Computed values

compound & space group & system & theory & calculated band gap [eV] & measured \\
\hline
trigonal TiMoC(11-20) surface & P3m1 & 4.5 Å thick film & PBE & 0.00 & - \\
RhRu2 & P-3m1 & (0001) surface, 13.2 Å film & PBE & 0.00 & - \\
wurtzite gallium nitride(10-10) surface & P6_3mc & 8.4 Å thick film & PBE+D4 & 1.47 & bulk GaN (wurtzite, P63mc): band gap 3.5 eV \\
Ga3SeS2 & C2/m & sheet, 3 layers & LDA & 1.27 & - \\
trigonal HfTiN2(10-10) surface & P-3m1 & 7.9 Å thick film & PBE & 0.00 & - \\
MgTaN2 & - & (110) film, about 9 Å thick ({100} on the underlying cubic axes), with Cd for the outermost Mg & r²SCAN & 0.00 & - \\
InGaNAs & R3m & (11-20) surface, 7.6 Å film & PBE & 0.50 & - \\
tetragonal CsRbFCl(110) surface & P4mm & 12.6 Å thick film & LDA & 4.66 & - \\
TaVO5 & P21/m & (010) surface, 7.4 Å film & HSE06 & 3.10 & - \\
rhombohedral SnGeSeTe & R3m & - & HSE06@PBE & 0.26 & - \\
rhombohedral ZnInAlO4(11-20) surface & R3m & 4.9 Å thick film & HSE06 & 2.66 & - \\
monoclinic GaAlO3(100) surface & - & 5.8 Å thick film & PBE+D3 & 3.12 & GaAlO3 (alloy, R-3c): band gap 6.45 eV (film, XPS energy-loss onset) \\
rhombohedral Li2TaNbS6 & R3 & - & SCAN & 1.23 & - \\
monoclinic SnGe2STe2(010) surface & Cm & 8.4 Å thick film & HSE06@PBE & 1.22 & - \\
trigonal InGaAlP3(11-20) surface & P3m1 & 4.0 Å thick film & PBE0@PBE & 3.48 & - \\
rhombohedral CeZrO2S2 & R3m & - & HSE06 & 2.18 & - \\
tetragonal Sc4InN5(110) surface & I4/mmm & 9.0 Å thick film & PBEsol & 0.79 & - \\
trigonal Al2PAs(11-20) surface & P3m1 & 7.9 Å thick film & PBEsol & 1.70 & - \\
MgZn3SnSiO8 & R3m & - & HSE06 & 3.48 & - \\
Ta2Se & P4/nmm & - & LDA+SOC & 0.00 & band gap 0 eV (a metal, no gap) \\
orthorhombic In3GaPSb3 & Pmm2 & - & PBEsol & 0.00 & - \\
HfSn2STe3Se2 & - & sheet & HSE06 & 0.00 & - \\
tetragonal sodium selenide (Na2Se) & I4/mmm & - & GW (G0W0@PBE) & 3.26 & - \\
SnGeSe4 & - & nanosheet & HSE06 & 0.86 & - \\
zinc-blende aluminum antimonide(110) surface & - & 19.8 Å thick film & HSE06@PBE & 1.26 & bulk AlSb (zincblende, F-43m): band gap 1.6 eV (0 K) \\
tetragonal PbSnO2 & P4mm & nanosheet, 1-layer & rev-vdW-DF2 & 2.40 & - \\
CdCl2-type nickel chloride & R-3m & nanosheet, 1-layer & r²SCAN0 & 5.93 & bulk NiCl2 (R-3m): band gap 4.7 eV \\
chalcostibite copper antimony disulfide(010) surface & Pnma & 5.7 Å thick film & PBE+D3 & 0.84 & CuSbS2 (Pnma): optical gap 1.5 eV (surface oxidised to antimony oxide, optical measurements) \\
rhombohedral zinc thiogallate (ZnGa2S4) & R-3m & nanosheet, 1-layer & LDA & 0.94 & - \\
hexagonal HfVN2(11-20) surface & P-6m2 & 7.4 Å thick film & PBEsol & 0.00 & - \\
argutite (germanium dioxide) & - & (100) slab, 11.1 Å thick film & GLLB-SC & 4.11 & bulk GeO2 (rutile, P42/mnm): band gap 4.6 eV \\
YAlGe & Cmcm & (100) surface, 4.1 Å film & PBE & 0.00 & - \\